| Compound | Symmetry | Functional | Remark | Result | experiment |
|---|---|---|---|---|---|
| CaTi2O5 | C2/m | DFT-PBEsol | - | net magnetic moment 0.00 μB/atom | - |
| CoV2O6 | C2/c | r2SCAN+U | the magnetic order is undecided | largest atomic moment 2.58 μB; magnetisation 0.29 T; lead of parallel spins over the best other order 0.0 meV per magnetic atom | CoV2O6 (C2/m): ordered moment = 4.77 μB (for Co, 4 K, neutron powder diffraction); CoV2O6 (P-1): saturation moment per atom = 0.3222 μB (powder, in a saturating field, 2 K, magnetisation isotherm) |